Calculated properties

Compound, Symmetry, Case, observed, Method, Remark, Result
Li2LaGa, Fm-3m, -, -, RPBE+D3, -, Poisson's ratio νH in the Hill approximation 0.247; polycrystalline P-wave velocity 3.833 km/s; polycrystalline shear wave velocity 2.223 km/s; Debye temperature (elastic) 265.9 K
AlP, F-43m, cell parameters taken from AlAs, unstrained AlP (F-43m): Debye temperature = 687 K (300 K), PBE+D3(BJ), -, Poisson's ratio νH in the Hill approximation 0.157; polycrystalline P-wave velocity 7.251 km/s; polycrystalline shear wave velocity 4.626 km/s; Debye temperature (elastic) 530.9 K
zinc-blende GaAs, F-43m, -, "Poisson's ratio = 0.29 (sphalerite), Knoop hardness = 750 kgf/mm² (300 K), longitudinal speed of sound = 5.09 km/s (298 K), transverse speed of sound = 3.35 km/s (single crystal, 300 K, piezoelectrically active shear mode), Debye temperature = 360 K (300 K)", PBE+D3(BJ), -, "Poisson's ratio νH in the Hill approximation 0.244; hardness (Vickers, empirical estimate) 6.325 GPa; polycrystalline P-wave velocity 4.856 km/s; polycrystalline shear wave velocity 2.825 km/s; Debye temperature (elastic) 328.7 K"
cubic antiperovskite Sr3NBi, -, -, -, DFT (PBEsol), -, Poisson's ratio νH in the Hill approximation 0.175; polycrystalline P-wave velocity 4.172 km/s; polycrystalline shear wave velocity 2.620 km/s; Debye temperature (elastic) 283.5 K
cubic Lu2Ge2O7, -, -, -, DFT (PBEsol), -, Poisson's ratio νH in the Hill approximation 0.258; polycrystalline P-wave velocity 6.664 km/s; polycrystalline shear wave velocity 3.808 km/s; Debye temperature (elastic) 570.8 K
NiH, Fm-3m, -, Debye temperature = 366 K, AM05, -, Poisson's ratio νH in the Hill approximation 0.340; polycrystalline P-wave velocity 6.347 km/s; polycrystalline shear wave velocity 3.125 km/s; Debye temperature (elastic) 570.0 K
Cu3Au-type Ag3Au, -, cell parameters taken from Ag3In, -, DFT (PBEsol), -, Poisson's ratio νH in the Hill approximation 0.369; polycrystalline P-wave velocity 3.209 km/s; polycrystalline shear wave velocity 1.461 km/s; Debye temperature (elastic) 188.0 K
rock-salt CaO, Fm-3m, -, "Poisson's ratio = 0.21 (polycrystal, 298 K), longitudinal speed of sound = 7.933 km/s (rock salt, 273 K, Hill average of single-crystal constants, ultrasonic pulse), transverse speed of sound = 4.739 km/s (rock salt, 273 K, Hill average of single-crystal constants, ultrasonic pulse), Debye temperature = 674.9 K (rock salt, single crystal, 298 K, from elastic constants, Hill average from single-crystal constants)", DFT (PBEsol), -, Poisson's ratio νH in the Hill approximation 0.219; polycrystalline P-wave velocity 8.055 km/s; polycrystalline shear wave velocity 4.833 km/s; Debye temperature (elastic) 667.8 K
rock-salt HfC, Fm-3m, -, "Poisson's ratio = 0.166 (NaCl type, 298 K, sample density 11.94 g/cm3, not fully dense), Debye temperature = 461 K (NaCl type, 298 K, diffraction, X-ray Debye-Waller factors)", DFT (PBEsol), -, Poisson's ratio νH in the Hill approximation 0.197; polycrystalline P-wave velocity 6.299 km/s; polycrystalline shear wave velocity 3.868 km/s; Debye temperature (elastic) 552.0 K
fcc Cu, -, -, "Poisson's ratio = 0.343 (annealed), longitudinal speed of sound = 4759 m/s, or 4.759 km/s (293 K), transverse speed of sound = 2.27 km/s (approximate), Debye temperature = 315 K (3-layer polytype, calorimetric, Debye curve fitted where Cm = half of 3R)", PET-OMat-S (machine-learned potential), -, Poisson's ratio νH in the Hill approximation 0.348; polycrystalline P-wave velocity 4.847 km/s; polycrystalline shear wave velocity 2.337 km/s; Debye temperature (elastic) 343.8 K
β′-ZnAg, -, -, -, WC, -, Poisson's ratio νH in the Hill approximation 0.381
L12 ScIr3, Pm-3m, -, -, optB86b-vdW, -, Poisson's ratio νH in the Hill approximation 0.295; polycrystalline P-wave velocity 4.992 km/s; polycrystalline shear wave velocity 2.690 km/s; Debye temperature (elastic) 361.6 K
YGa3, Pm-3m, cell parameters taken from YAl3, -, DFT (PBEsol), -, Poisson's ratio νH in the Hill approximation 0.254; polycrystalline P-wave velocity 4.468 km/s; polycrystalline shear wave velocity 2.566 km/s; Debye temperature (elastic) 318.9 K
rutile SnO2, -, -, "Poisson's ratio = 0.29 (single crystal, Voigt-Reuss-Hill average of ultrasonic elastic constants)", DFT (PBE), -, Poisson's ratio νH in the Hill approximation 0.291
cubic perovskite KMnF3, Pm-3m, -, "Poisson's ratio = 0.294 (perovskite, single crystal, 298 K, Hill average of single-crystal constants, ultrasonic pulse), longitudinal speed of sound = 5.62 km/s (perovskite structure, polycrystal), transverse speed of sound = 3.08 km/s (perovskite structure, polycrystal), Debye temperature = 418 K (295 K, from elastic constants)", DFT (PBE), not the ground state, Poisson's ratio νH in the Hill approximation 0.315; polycrystalline P-wave velocity 5.474 km/s; polycrystalline shear wave velocity 2.844 km/s; Debye temperature (elastic) 381.5 K
Ca3AsCl3, Pm-3m, -, -, DFT (r2SCAN), -, Poisson's ratio νH in the Hill approximation 0.223; polycrystalline P-wave velocity 5.492 km/s; polycrystalline shear wave velocity 3.278 km/s; Debye temperature (elastic) 359.4 K